DFT results

Task: estimate the DFT (LDA) result for Sc5Co4Ge (P4/mmm) (remark: doubtful; without LO-TO splitting).
Answer: highest Γ-point phonon frequency 321 cm⁻¹

Q: What does r2SCAN+D3(BJ) give for C12H12S4 (#12) (at 4.5 GPa)?
A: The calculated smallest direct gap is 2.162 eV.

Q: What does DFT-PBEsol give for Cu4AgGa (Cmmm) (on the lattice of Au4AgGa)?
A: The calculated energy band gap is 0.0 eV.

Q: What does r2SCAN+SOC give for CdPd2Pt5 (#139)?
A: The calculated energy band gap is 0.0 eV.

Task: estimate the r2SCAN+rVV10 result for Al3Cu3NbNi3Ti2 (#44).
Answer: density of states within about 0.4 eV of the Fermi energy 0.353 states/eV per atom

Task: estimate the hybrid DFT (HSE06) result for Sb2WZr6 (#189).
Answer: frequency of the lowest Γ-point optical mode (negative values denote imaginary frequencies) 59.19 cm⁻¹

Task: estimate the hybrid DFT (HSE06) result for Bi2O7Sr2 (#12).
Answer: calculated smallest direct gap 2.730 eV and median optical transition energy 8.375 eV

Q: What does DFT-PBEsol give for Al2Ga2InP5 (#119) (-3% biaxial strain in the (001) plane)?
A: The out-of-plane strain normal to (001) is 2.912 %.

Task: estimate the DFT-PBEsol result for N2STe2Y4 (#12) (+0.8% uniaxial strain along [001]).
Answer: elastic strain energy 0.122 meV per atom and applied uniaxial stress (σ > 0 for tension) 0.276 GPa

Q: What does PET-OMAD-S (machine-learned potential) give for cubic pyrochlore calcium pyrotantalate (+1% biaxial strain in the (001) plane)?
A: The volume per atom is 13 Å^3/atom.
Experiment gives unstrained Ca2Ta2O7 (Fd-3m) a volume of 12.67 Å³/atom (diffraction).

Q: What does DFT (r2SCAN) give for SrGeF (R-3m)?
A: The hole effective mass (harmonic mean over directions) is 0.870 m0.

Q: What does r2SCAN+rVV10 give for C3H6MoN2O6 (P21/m)?
A: The smallest first-neighbour distance of hydrogen is 0.976 Å and the longest H–X distance (X = first-shell neighbor) is 1.077 Å.

Task: estimate the SCAN0 result for ReSTe (#216).
Answer: calculated energy band gap 1.3 eV

Q: What does WC give for scandium phosphide (ScP) (#187) (-3% uniaxial strain along [11-20])?
A: The density of states within about 0.2 eV of the Fermi energy is 0.129 states/eV per atom.

Q: What does M06-SX give for As2CdRb2Zn (#115)?
A: The calculated energy band gap is 0.6 eV.

Task: estimate the rVV10 result for C7H4Cl2O (#4) (+3% biaxial strain in the (001) plane).
Answer: calculated energy band gap 2.5 eV

Task: estimate the DFT (LDA) result for Al4Rh3 (#166) (remark: doubtful: it includes the strain energy of another functional's geometry).
Answer: formation energy -0.9 eV atom⁻¹

Q: What does SCAN give for Fe6Ge6Hf (#191) (-0.8% biaxial strain in the (10-10) plane)?
A: The calculated energy band gap is 0.0 eV.

Q: What does vdW-DF-cx give for SnAsS3 (C2/m)?
A: The electron effective mass is 0.22 m0.

Task: estimate the TM result for Mg3Pb2S4Se (#160) (remark: doubtful: it includes the strain energy of another functional's geometry).
Answer: formation energy -0.9 eV atom⁻¹

Task: estimate the r2SCAN+D3(BJ) result for HgF (Fm-3m).
Answer: volumetric mass density 10.49 g/cm^3, ⟨dNN⟩ 2.591 Å, length of lattice vector a 5.181 Å and smallest separation between any mercury atom and another atom 2.591 Å
When HgF (I4/mmm) is measured, the density is 8.73 g/cm³.

Q: What does hybrid DFT (HSE06) give for Cl12NiTa2 (#2) (-3.6% uniaxial strain along [100])?
A: The magnetic moment per atom is 0.1 μB per atom.

Task: estimate the HSE06+D3(BJ) result for NbWS4 (P2/m).
Answer: calculated energy band gap 0.0 eV

Task: estimate the DFT (r2SCAN) result for SrCaPd2Ga4Si2 (C2).
Answer: density of states within about 0.2 eV of the Fermi energy 0.268 states/eV per atom